mBEEF gives BeAg2SiTe4 (I-42m) an enthalpy of formation of -0.2 eV/atom. GGA-PBEsol predicts that beta-MoB2 (R-3m) has a mean atomic volume of 9 Å³ per atom. In experiments on MoB2 (P6/mmm), the volume is 8.14 Å³/atom (diffraction). r2SCAN+D4 gives C10H6Br2N2O4 (P-1) a mean atomic volume of 12 Å³ per atom. HSE predicts that orthorhombic Ca₅Ga₂As₄ (Cmce) (remark: doubtful) has a calculated Eg^dir of 0.302 eV. HSE06+D3(BJ) predicts that orthorhombic ErSeI (Pmmn) ((001) in-plane biaxial strain of +0.5%) (remark: not the ground state) has a magnetic moment of 1.0 Bohr magnetons per atom. DSH gives rhombohedral InBiSe₂ (R3m) (ε_[1-100] = +1.5%, uniaxial) (remark: doubtful: the k-points may have missed a band edge, or a crossing of bands) a calculated Eg^dir of 0.585 eV. BLYP gives tetragonal LaOs₂Hg₂C (P4/mmm) (same cell size and shape as LaOs₂Zn₂C) a density of electronic states g(E) within roughly 0.2 eV on either side of the Fermi level of 0.477 states/eV per atom. CHGNet 0.3.0 (machine-learned potential) gives B2 VRu (Pm-3m) (+2.4% uniaxial strain along [111], other dimensions held) a total energy per atom referenced to zero strain of 5.476 meV/atom and a longitudinal stress in uniaxial tension (+) or compression (−) of 5.142 GPa.